{"compound": "Ga2AlAs3", "space_group": "P-4m2", "system": "+4.5% biaxial strain in the (110) plane, other dimensions held", "method": "TPSS", "theoretical VBM–CBM gap [eV]": 0.25}
{"compound": "InB₃N₄", "space_group": "P6̄m2", "method": "LDA", "remark": "doubtful: it includes the strain energy of another functional's geometry", "E_f [eV/atom]": 0.41}
{"compound": "dysprosium oxytelluride", "space_group": "I4/mmm", "method": "PBE", "lattice constant a [Å]": 3.951, "unit cell dimension c [Å]": 12.69, "density ρ [g/cc]": 8.122, "nearest-neighbor distance averaged over all atoms [Å]": 2.502, "shortest bond length from O to its first coordination sphere [Å]": 2.256, "longest O–X distance (X = first-shell neighbor) [Å]": 2.256, "experiment": "a = 3.921, c = 12.39 Å (powder X-ray diffraction)"}
{"compound": "ordered HgS₀.₅Te₀.₅", "space_group": "P3m1", "system": "+1% biaxial strain in the (0001) plane", "method": "PBEsol", "elastic strain energy [meV/atom]": 1.183, "half-trace of the in-plane stress tensor (compression negative) [GPa]": 0.753}
{"compound": "CoNi₃GeSi₃", "space_group": "Pm", "method": "PBEsol", "mean density of states in a window of roughly ±0.2 eV centred on EF [states/eV per atom]": 0.278}
{"compound": "Ta4Co7Ni", "space_group": "C2/m", "method": "r2SCAN", "mean density of states in a window of roughly ±0.4 eV centred on EF [states/eV per atom]": 1.126, "degree of spin polarisation around EF [%]": -5.20, "maximum site-projected spin moment [Bohr magnetons]": 1.414}
{"compound": "PtPd2", "space_group": "I4/mmm", "method": "PBEsol", "mean density of states in a window of roughly ±0.2 eV centred on EF [states/eV per atom]": 2.088, "average electron speed at the Fermi level [10⁵ m/s]": 2.839}
{"compound": "ZrGe2S2O4", "space_group": "P1", "method": "SevenNet-l3i5 (machine-learned potential)", "lowest Γ-point phonon frequency excluding acoustic modes (imaginary reported as negative) [cm-1]": 74.84}